potassium hafnium chloride (KHfCl₃) (P6₃/mmc) by r2SCAN → volume 25.8 Å³/atom
wurtzite aluminium arsenide by PBEsol → volume 22.8 Å³/atom; vs measured: AlAs (F-43m): volume = 22.67 Å³/atom (diffraction)
hexagonal hafnium diboride by MACE-MPA-0 (machine-learned potential) → volume 10.0 Å³/atom; vs measured: volume = 9.90 Å³/atom (diffraction)
yttrium dialuminide (YAl₂) (I4₁/amd) by SOGGA → volume 19.7 Å³/atom
silver tin selenide (Ag₂SnSe₃) (Imm2) by PET-OMat-S (machine-learned potential) → volume 28.7 Å³/atom
La-Ir-Rh-Hg compound La₂Ir₂RhHg (C2/m) by HSE06 → volume 20.0 Å³/atom
W3Pd (Pm-3n) by PBEsol → volume 15.4 Å³/atom
Ti-V-Pt compound Ti₂VPt (Ama2) by r2SCAN → volume 15.0 Å³/atom
yttrium bismuth sulfide (YBiS) (P4/nmm) by r2SCAN → volume 25.6 Å³/atom
ordered Al₂Sn₀.₅Si₀.₅Se (I4̄) by PET-OMAD-S+D3(BJ) (machine-learned potential) → volume 24.2 Å³/atom
ordered SnS₁.₅Te₀.₅ (C2/m) by rVV10 (remark: doubtful: it relaxed to a cell whose proportions differ from the given one's by over 8%) → volume 26.1 Å³/atom
MgY4In3 (I4/mmm) by r2SCAN → volume 26.5 Å³/atom
silver aluminum indium selenide (AgAl₄InSe₈) (P4̄2m) by r2SCAN → volume 25.7 Å³/atom
WMoS3Se (Cm) by MACE-MPA-0+D3(BJ) (machine-learned potential) → volume 18.4 Å³/atom
dilanthanum trisulfide (La₂S₃) (R3̄c) by PET-MAD-S 1.6 (machine-learned potential) → volume 29.9 Å³/atom; vs measured: La2S3 (Pnma): volume = 25.78 Å³/atom (diffraction)
niobium tungsten nickel germanide (NbW₃Ni₄Ge₄) (Pm) by PBEsol → volume 13.4 Å³/atom